Simulation summary

compound & space group & case & method & remark & result & experimental value \\
\hline
orthorhombic Ti2CN & #25 & under uniaxial strain of +0.8% in the [010] direction & PBEsol & - & density of states within about 0.2 eV of the Fermi level 0.752 states/eV per atom; mean Fermi velocity 2.290 10⁵ m/s; energy relative to the unstrained cell 0.857 meV/atom; uniaxial stress, positive in tension 3.185 GPa & - \\
InN & P-6m2 & - & r2SCAN+rVV10 & - & density of states within about 0.2 eV of the Fermi level 0.102 states/eV per atom; energy relative to the wurtzite structure 550.4 meV/atom & - \\
PtNi5Si3 & Amm2 & -2.4% biaxial strain in the (001) plane & PBE & - & density of states within about 0.2 eV of the Fermi level 0.274 states/eV per atom & - \\
TiWSi4 & Amm2 & - & PBE & - & density of states within about 0.2 eV of the Fermi level 0.537 states/eV per atom & - \\
RuIrNi & I4mm & on the lattice of RuCoNi & PBEsol & - & density of states within about 0.2 eV of the Fermi level 1.157 states/eV per atom; mean Fermi velocity 4.192 10⁵ m/s; Drude plasma energy (mean over directions) 7.808 eV; Drude plasma energy (in the basal plane) 8.271 eV; Drude plasma energy (along c) 6.788 eV; resistivity times mean free path, ρλ (mean over directions) 4.225 10⁻¹⁶ Ω m² & - \\
orthorhombic In2AlN2Sb & #44 & - & PBEsol & - & density of states within about 0.2 eV of the Fermi level 0.266 states/eV per atom & - \\
NbW2S6 & - & two-dimensional structure & PBEsol & - & density of states within about 0.2 eV of the Fermi level 0.349 states/eV per atom & - \\
orthorhombic In2B2P3Sb & #35 & - & PBEsol & - & density of states within about 0.2 eV of the Fermi level 0.332 states/eV per atom & - \\
α-W & - & - & PBE & - & density of states within about 0.2 eV of the Fermi level 0.449 states/eV per atom; mean Fermi velocity 7.863 10⁵ m/s; shear modulus (Hill average) 149.8 GPa; Young's modulus (Hill average) 386.1 GPa; elastic constant C11 514.4 GPa; elastic constant C12 198.9 GPa & shear modulus = 153 GPa (bcc), Young's modulus = 407 GPa (wire), C11 = 523 GPa (single crystal, 293 K), C12 = 198 GPa (cubic, single crystal, 293 K) \\
cubic AuMnSi & #216 & - & PBEsol & - & density of states within about 0.2 eV of the Fermi level 0.212 states/eV per atom; mean Fermi velocity 9.407 10⁵ m/s; spin polarisation near the Fermi level 92.03 %; largest spin moment on one atom 3.805 μB & - \\
hexagonal ordered Ta0.5Nb0.5STe & #187 & - & LDA & - & density of states within about 0.2 eV of the Fermi level 0.859 states/eV per atom & - \\
PbSi3 & P-4m2 & on the lattice of GeSi3 & PBE & - & density of states within about 0.2 eV of the Fermi level 0.060 states/eV per atom & - \\
rhombohedral TiHfCN & #160 & - & LDA & - & density of states within about 0.2 eV of the Fermi level 0.299 states/eV per atom; mean Fermi velocity 6.606 10⁵ m/s & - \\
hexagonal ZnGeN2 & #187 & - & PBE & - & density of states within about 0.2 eV of the Fermi level 0.383 states/eV per atom; mean Fermi velocity 3.428 10⁵ m/s & - \\
Ag3Sb & Pmmn & - & PBEsol & - & density of states within about 0.2 eV of the Fermi level 0.230 states/eV per atom & - \\
trigonal Cd3SSe2 & #164 & - & PBE & doubtful & density of states within about 0.2 eV of the Fermi level 0.122 states/eV per atom & - \\
trigonal CoPdCu & #164 & under biaxial strain of -0.75% in the (0001) plane & WC & - & density of states within about 0.2 eV of the Fermi level 0.910 states/eV per atom; spin polarisation near the Fermi level -61.47 %; largest spin moment on one atom 1.727 μB & - \\
cubic ordered Ba0.5Sr0.5CrO3 & #225 & - & vdW-DF2 & - & density of states within about 0.2 eV of the Fermi level 0.754 states/eV per atom; largest spin moment on one atom 1.670 μB & - \\
A15 Mo3Ge & #223 & - & LAK & - & density of states within about 0.2 eV of the Fermi level 0.496 states/eV per atom & - \\
cubic NiSi & #216 & - & PBE & - & density of states within about 0.2 eV of the Fermi level 0.492 states/eV per atom; mean Fermi velocity 8.319 10⁵ m/s; energy relative to the Pnma structure 736.7 meV/atom & - \\
orthorhombic PtSi & Pnma & -2% biaxial strain in the (001) plane & PBEsol & - & density of states within about 0.2 eV of the Fermi level 0.246 states/eV per atom; energy relative to the unstrained cell 11.21 meV/atom; mean in-plane stress, positive in tension -6.000 GPa & - \\
tetragonal TaVSe5 & #107 & - & PBEsol & - & density of states within about 0.2 eV of the Fermi level 0.561 states/eV per atom; spin polarisation near the Fermi level 38.72 %; largest spin moment on one atom 0.945 μB & - \\
hexagonal AgZn3B & #191 & external pressure of 6 GPa & PBEsol & doubtful & density of states within about 0.2 eV of the Fermi level 0.196 states/eV per atom & - \\
cubic SrRuO3 & Pm-3m & - & PBE & - & density of states within about 0.2 eV of the Fermi level 0.503 states/eV per atom; spin polarisation near the Fermi level 1.21 %; largest spin moment on one atom 0.913 μB & SrRuO3 (Pnma): ordered moment = 1.4 μB (for Ru, neutron powder diffraction) \\